We ran PBEsol on LaGaN₂ (P3₁21) (uniaxially strained by -1.2% along [0001]) and found that its volume is 15 A^3/atom.

We ran r²SCAN on Li₂MgGe (F4̄3m) and found that its volume is 16 A^3/atom.

We ran r²SCAN on α-alane (AlH₃) and found that its volume is 8 A^3/atom. Experimentally, AlH3 (Pnnm) has a volume of 9.52 Å³/atom (293 K, diffraction).

We ran PET-OMat-S (machine-learned potential) on ilmenite-type ZnTiO₃ (uniaxially strained by -0.5% along [0001]) and found that its volume is 11 A^3/atom.

When Cs2Ag2ZrSe4 (P1) is calculated with r²SCAN, the volume is 34 A^3/atom.

When Ta₂Co₂Al (P4/mbm) is calculated with PET-OMat-S (machine-learned potential), the volume is 15 A^3/atom.

When Ba₂PtCu (R3m) is calculated with HSE06, the volume is 38 A^3/atom.

We ran r2SCAN+D3(BJ) on ZrPtS4 (P2/c) and found that its volume is 21 A^3/atom.

When GeSb2Te4 (R3m) (+2.4% uniaxial strain along [11-20]) is calculated with rev-vdW-DF2, the volume is 32 A^3/atom.

When FeCoNi₄ (Pmmm) is calculated with PBEsol, the volume is 10 A^3/atom.

When Na2LiCu3C6 (R32) is calculated with PET-OMat-S (machine-learned potential), the volume is 19 A^3/atom.

When MoCr₄Al (F4̄3m) is calculated with optPBE-vdW, the volume is 13 A^3/atom.

When BC2V6 (R-3) (+0.5% biaxial strain in the (0001) plane) is calculated with r²SCAN, the volume is 11 A^3/atom.

We ran PBEsol on Fe₃Zn (Fm3̄m) and found that its volume is 11 A^3/atom.

We ran r²SCAN on Y₂Bi₄O₉ (C2/m) and found that its volume is 16 A^3/atom.

We ran r²SCAN on Zn₅S₂Se₂Te (R3m) and found that its volume is 19 A^3/atom.

When NbGaF₃ (Pm3̄m) is calculated with PBEsol, the volume is 15 A^3/atom.

We ran r²SCAN on Ta₅B₆ (Cmmm) and found that its volume is 11 A^3/atom. In the lab, it shows a volume of 10.61 Å³/atom (diffraction).

When AuAlSnSe4 (C2) (C2 order) is calculated with LDA, the volume is 25 A^3/atom.

When ZrNbSiGe (Pmmm) (+0.5% biaxial strain parallel to (100)) is calculated with PET-OMat-S (machine-learned potential), the volume is 18 A^3/atom.

We ran rev-vdW-DF2 on Hf₄TiSe₅Te₅ (P3m1) and found that its volume is 27 A^3/atom.

When Hf4Se5S3 (Pm) (Pm order with 46% unlike pairs) is calculated with r2SCAN+D3(BJ), the volume is 25 A^3/atom.

When Au₂Pb₅ (R3̄m) is calculated with WC, the volume is 29 A^3/atom.

We ran PBEsol on Y3C (R-3m) (at 1 GPa) and found that its volume is 24 A^3/atom.